Compound	Space group	System	experiment	Functional	Result
OsThBN	P4/nmm, No. 129	-	-	r²SCAN	orientationally averaged coefficient of linear thermal expansion αL at 300 K from fully quasiharmonic r²SCAN calculations 6.4 ×10⁻⁶ K⁻¹; proportion of the expansion from positive-γ modes canceled by negative-γ modes at 300 K in r²SCAN 0.0 %
TiTl2O3	P-1, No. 2	-	-	r²SCAN+rVV10	dn_avg/dP 62.63 10⁻³ per GPa; maximum acousto-optic figure of merit M2 for longitudinal waves 190.82 10⁻¹⁵ s³/kg; maximum Brillouin figure of merit n⁷p²/(ρv) 2201 10⁻⁹ m² s/kg
Ir2KGe2	I4/mmm, No. 139	wavelength: 633, thickness: 10	-	r²SCAN	yellowness (b*) -1; CIE 1976 a,b chroma 1; solar absorptance αs (flat surface) 54 %; luminous transmittance in daylight (10 nm film) 34 %; hyperbolic bandwidth 0.00 eV; reflectivity difference ΔR between polarisations at λ = 633 nm 7 points
LiMgPdSi	F-43m	-	-	r²SCAN	transparency bandwidth above the lowest plasmon energy 0.41 eV; hyperbolic bandwidth 0.00 eV; CIE 1976 a,b chroma 60; L* 49; red–green coordinate a* 57; yellowness (b*) -18
In2MgSe4	Imma, No. 74	-	-	r²SCAN+rVV10	ρ 5.31 g cm⁻³; formation energy ΔEcp relative to the most competing phases 10 meV atom⁻¹; energy of cohesion 3.47 eV atom⁻¹
PdIBr	P21/c, No. 14	-	-	an independent-particle absorption spectrum (r²SCAN+rVV10, shifted to HSE06's gap)	threshold energy hν for an absorption coefficient of 1 per micron 1.63 eV; independent-particle electronic dielectric constant 10.38; polarization-dependent absorption edge shift 0.27 eV; calculated optical absorption edge minus bandgap 0.02 eV
BeCs4As2	R-3m, No. 166	-	-	r²SCAN	calculated Kane energy at the minimum direct band gap 0.00 eV
Rh5Mg2GeB2	P4/mbm, No. 127	-	volume 12.61 Å³/atom (diffraction)	PBEsol, at 300 K with vibrations	mean atomic volume at T = 300 K from the PBEsol functional with lattice vibrations 12.67 A^3/atom